First-principles data

Task: estimate the PBEsol result for aluminum (Al) (P6/mmm, No. 191).
Answer: volume 16.8 Å³/atom
Experiment gives Al (Fm-3m) a volume of 16.41 Å³/atom (diffraction).

Q: What does r²SCAN+D4 give for K<sub>2</sub>CdThTe<sub>3</sub>S (Pm, No. 6)?
A: The volume is 35.5 Å³/atom.

Task: estimate the r²SCAN+D3(BJ) result for C5P4 (R3c) (at 0.5 GPa).
Answer: volume 20.3 Å³/atom

Q: What does PBEsol give for Fe<sub>2</sub>Co<sub>3</sub>Sn intermetallic (P-3m1, No. 164)?
A: The volume is 12.3 Å³/atom.

Task: estimate the PBEsol result for Ba<sub>4</sub>PI<sub>4</sub>Br (C2/m, No. 12).
Answer: volume 44.1 Å³/atom

Q: What does LDA give for K2SnPbF6 (Pm)?
A: The volume is 18.3 Å³/atom.

Task: estimate the HISS result for scandium indium nitride (ScInN<sub>2</sub>) (Cm, No. 8).
Answer: volume 14.6 Å³/atom

Q: What does r2SCAN give for MoPd<sub>4</sub> intermetallic (R-3m, No. 166)?
A: The volume is 15.0 Å³/atom.